Experiment gives Li2O (Fm-3m) at ambient pressure a Young's modulus of 140 GPa (ceramic), a C11 of 216 GPa, a C12 of 21.5 GPa (300 K, inelastic neutron scattering) and a C44 of 67 GPa.
Task: estimate the DFT (PBEsol) result for antifluorite lithia (at 2.5 GPa).
Answer: arithmetic mean of the Voigt and Reuss shear moduli 77.01 GPa, Hill Young's modulus E_H 181.5 GPa, C11 222.5 GPa, C12 29.70 GPa and C44 66.25 GPa

Task: estimate the DFT (PBE) result for Li2BrCl (space group P4/mmm).
Answer: volume 19.1 Å³ per atom

Task: estimate the DFT (PBE) result for AlB2-type titanium diboride.
Answer: c-axis resistivity–mean free path product 28.89 10⁻¹⁶ Ω m²

Task: estimate the HSE06@PBE result for NaLi2Rh3O6 (space group No. 12).
Answer: calculated band-gap energy 3.15 eV

Task: estimate the SevenNet-l3i5 (machine-learned potential) result for MoRuCo2 (space group P4/mmm) (remark: without LO-TO splitting).
Answer: maximum zone-center phonon frequency (no LO-TO splitting) 239 cm^-1

Q: What does MEAM (force field) give for γ-titanium monoaluminide (space group No. 123) (under uniaxial strain of +2% in the [110] direction, other dimensions fixed)?
A: The energy relative to the unstrained structure is 3.618 meV atom⁻¹ and the uniaxial stress (tension positive) is 3.446 GPa.

Task: estimate the HSE06@PBE result for BaAlGeH (space group P3m1) (-1% biaxial strain in the (0001) plane).
Answer: calculated direct band gap 1.777 eV

Experiment gives unstrained InN (P63mc) a Debye temperature of 660 K (298 K).
Q: What does DFT (PBEsol) give for indium(III) nitride (InN) (-1.2% isotropic strain within the (0001) plane)?
A: The θ_D from elastic constants is 371.9 K.

In the lab, BP (F-43m) shows a volume of 11.68 Å³/atom (diffraction).
Q: What does DFT (PBEsol) give for wurtzite boron monophosphide?
A: The volume is 11.5 Å³ per atom.

Task: estimate the DFT (PBEsol) result for TiVC (space group No. 160).
Answer: θ_D from elastic constants 439.5 K

Experimentally, unstrained Zr2N2S (P-3m1) has a volume of 14.43 Å³/atom (diffraction).
Task: estimate the DFT (r2SCAN) result for α-Zr2N2S (-1.5% isotropic strain within the (0001) plane).
Answer: volume 14.3 Å³ per atom

Measurements on CsAu (Pm-3m) at ambient pressure find a volume of 38.60 Å³/atom (293 K, diffraction).
Q: What does CHGNet 0.3.0 (machine-learned potential) give for caesium auride (CsAu) (space group No. 221) (at 4.5 GPa)?
A: The volume is 32.8 Å³ per atom.

Task: estimate the LDA+SOC result for titanium monocarbide (TiC) (space group No. 225) (lattice fixed to that of ZrC).
Answer: density of states within about 0.2 eV of the Fermi energy 0.185 states/eV per atom and average electron speed at the Fermi level 5.021 10⁵ m/s

As measured, In0.5Al0.5N (alloy, wurtzite, P63mc) has an optical gap of 2.56 eV (film, sputtered on sapphire, degenerate n-type 10^20-10^21 cm-3, Burstein-Moss shifted).
Task: estimate the HSEsol result for ordered In0.5Al0.5N (space group No. 156).
Answer: calculated band-gap energy 1.70 eV

Task: estimate the PET-OMAD-S (machine-learned potential) result for SnSi3 (space group R3m).
Answer: arithmetic mean of the Voigt and Reuss shear moduli 34.45 GPa, Hill Young's modulus E_H 88.72 GPa, C11 120.3 GPa, C12 45.76 GPa, C13 40.70 GPa and C33 131.5 GPa

Task: estimate the MEAM (force field) result for palladium (Pd) (-2% isotropic strain within the (001) plane).
Answer: energy relative to the unstrained structure 6.125 meV atom⁻¹ and half-trace of the in-plane stress tensor (compression negative) -3.533 GPa